DFT results

r²SCAN, against HSE06's band edges gives a Sb atom occupying a Si lattice site (Sb(Si)) in moganite (silica) an E_C − E_D of 4.27 eV, an acceptor level position above E_v of 4.38 eV, an ionization energy of the deepest defect level, measured from the nearer band edge of 3.51 eV, a defect emission peak energy of 2.66 eV and a classical capture barrier of 1.11 eV.
r²SCAN+rVV10 predicts that In3PTe2Se [Pmn21] has an E_form of -0.4 eV per atom.
r²SCAN+rVV10 gives TiIn20Au3Se32 [Fmm2] (remark: the magnetic order is undecided) a total magnetic moment per atom of 0.0 μ_B/atom.
RPBE gives Pd2Sr3 (10-11) [R-3] an E_ads(O) from RPBE of -1.67 eV, an E_ads(C) from RPBE of 3.42 eV and a DFT-RPBE ΔΔE_ads(C − O) of 5.089 eV.
r2SCAN meta-GGA gives ScTi4N6 [Cmcm] an E_form of -1.8 eV per atom.
r²SCAN+U gives Zn2V4O9 [C2/c] an average volume per atom of 10 Å^3/atom.
r2SCAN meta-GGA gives Ga3NiGdGe (101) [I4/mmm] a surface formation energy of 0.9 J/m^2.
r2SCAN meta-GGA predicts that ScVO4 (scandium vanadate) [Cmcm] has an average volume per atom of 13 Å^3/atom. In the lab, ScVO4 (I41/amd) shows a volume of 11.79 Å³/atom (296 K, diffraction).
r2SCAN meta-GGA predicts that the (100) surface of Li3Fe2CrO6 [C2/m] has an adsorption energy E_ads of H2O on a surface metal or metalloid cation of -0.47 eV, an adsorption energy E_ads of CO on a surface metal or metalloid cation of -0.22 eV and a cation-site adsorption energy of CO relative to that of H2O of 0.25 eV.
r²SCAN+rVV10 gives Ca6Si2O [P21/c] a bulk modulus B of 38 GPa.
r2SCAN meta-GGA gives a neutral Zn vacancy defect (Vac(Zn)) in SnZnSrSe4 [Ama2] (Zn-rich) a ΔE_f of 3.3 eV.
r²SCAN+U, scaled to measurement gives ZnCaF4 [I41/a] a Mn²⁺ emission energy (r2SCAN+U) of 2.20 eV.
r2SCAN meta-GGA gives the (0001) surface of BaCu2Ga [R-3m] a r2SCAN molecular adsorption energy of NH3 of -0.72 eV.
r2SCAN meta-GGA predicts that Cu31Ag9 [P1] has a total magnetic moment per atom of 0.0 μ_B/atom.
r2SCAN meta-GGA gives Pd3FeLi2 [P4/mmm] a largest local moment of 3.47 μ_B, a J_s of 0.57 T, a magnitude of the spin polarization at the Fermi level of 54 % and a lowest energy among non-FM spin configurations, referenced to FM of 4 meV per magnetic atom.
RPBE gives Cr3FeZn2O8 (0001) [R-3m] an E_ads(N) from RPBE of 1.05 eV.
r2SCAN meta-GGA gives Sc2O2Te [I4/mmm] a total magnetic moment per atom of 0.0 μ_B/atom.
r2SCAN meta-GGA predicts that GaSiO3 [P-31m] has an E_form of -2.3 eV per atom.
r2SCAN meta-GGA gives CdRh2O4 [Pnma] a total magnetic moment per atom of 0.0 μ_B/atom.
r2SCAN meta-GGA gives Sn2Sc4N [I4/mmm] an elongation of the Wulff shape of 1, a flatness of the equilibrium crystal habit of 1.695, a Wulff area ratio A_{hkl}/A_total for the dominant form of 42 %, an average surface energy of the equilibrium crystal shape of 1.03 J/m^2, an E_form (5 nm NP) of -0.969 eV per atom and a sphericity (Wulff construction) of 0.86.
r²SCAN+U+rVV10 predicts that a (010)-oriented surface of MgSeO4 (magnesium selenate) [Cmcm] has an ionization potential (IP) of 8.8 eV.
r²SCANh predicts that AlTi8Nb8Sb7O48 [P1] has a theoretical E_g (with SOC) of 3.33 eV, a theoretical density of 5.24 g/cm3 and an energy above the convex hull of competing phases of 38 meV atom⁻¹.
r2SCAN meta-GGA predicts that MgAg2SiSe3S [Pc] has a bulk modulus B of 53 GPa.
r²SCAN+rVV10 gives InEr7Na24Br48 [P-1] a shear modulus of 11 GPa and an elastic modulus (E) of 27 GPa.
r²SCAN+rVV10, against HSE06's band edges gives Pt on Cd's site in CdSnSbP [Cc] an acceptor level position above E_v of 0.11 eV and an ionization energy of the deepest defect level, measured from the nearer band edge of 0.11 eV.
HSE06+D3 predicts that NbCu3Te2S2 [Cmm2] has a theoretical band gap of 1.6 eV.
r2SCAN meta-GGA predicts that K5BrCl4 [R-3m] has a theoretical density of 2.16 g/cm3, an energy above the convex hull of competing phases of 2 meV atom⁻¹ and a cohesive energy per atom of 3.26 eV per atom.
the study of a defect (r²SCAN+rVV10, against HSE06's band edges) predicts that a Ca atom occupying a Sb lattice site (Ca(Sb)) in Sb2Se2S [R-3m] has a defect formation energy at mid-gap under the most favorable growth conditions of -0.04 eV.
r²SCAN+rVV10 gives Bi2La4Te [I-42d] an average volume per atom of 33 Å^3/atom.
HSE06 hybrid DFT gives CdLaCsSe3 [Cmcm] a lowest antisite pair formation energy of 1.97 eV.
r2SCAN meta-GGA predicts that the (111) surface of Nb3Mo2Ru [P4/mmm] has a surface formation energy of 2.9 J/m^2.
PET-MAD predicts that MAB phase manganese aluminum boride (010) has a non-dissociative CH4 adsorption energy for structures optimised and evaluated with a machine-learning interatomic potential of -0.46 eV.